Computed values

According to DFT (r2SCAN), PbCl2-type CdF2 has a volume of 12.1 Å³/atom. Measurements on CdF2 (Fm-3m) find a volume of 13.03 Å³/atom (diffraction). At the DFT (r2SCAN) level, orthorhombic Au3Ag4 (Immm, orthorhombic) (+2.25% [100] uniaxial strain) shows a volume of 17.5 Å³/atom. At the PET-OMat-S (machine-learned potential) level, tetragonal V8Co (I4/mmm, tetragonal) shows a volume of 13.0 Å³/atom. At the DFT (r2SCAN) level, post-aragonite CaCO3 (at 6 GPa) shows a volume of 9.8 Å³/atom. Measurements on CaCO3 (R-3c) at ambient pressure find a volume of 12.27 Å³/atom (diffraction). At the vdW-DF2 level, monoclinic Zr6CN5 (C2/m, monoclinic) (+1% [010] uniaxial strain) shows a volume of 13.2 Å³/atom. At the rVV10 level, monoclinic F (C2/m, monoclinic) shows a volume of 13.9 Å³/atom. According to PET-OMat-S+D3(BJ) (machine-learned potential), rhombohedral Ca4As2HBr (R-3m, rhombohedral) has a volume of 24.1 Å³/atom. At the DFT (r2SCAN) level, monoclinic Mg2Ta2O7 (C2/m, monoclinic) (-1% [100] uniaxial strain) shows a volume of 13.5 Å³/atom. According to DFT (PBEsol), CrB-type TaB (-0.5% (001) biaxial strain) has a volume of 11.0 Å³/atom. Experimentally, unstrained TaB (Cmcm) has a volume of 11.21 Å³/atom (diffraction). According to DFT (r2SCAN), trigonal HgCdSeTe (P3m1, trigonal) (+1.2% [1-100] uniaxial strain) has a volume of 32.5 Å³/atom. According to hybrid DFT (HSE06), LuF3 (P63/mmc) has a volume of 11.2 Å³/atom. According to mBEEF, cubic CaH2 (Fm-3m, cubic) (+0.5% (001) biaxial strain) has a volume of 14.2 Å³/atom. Experiment gives unstrained CaH2 (Pnma) a volume of 12.25 Å³/atom (150 K, diffraction).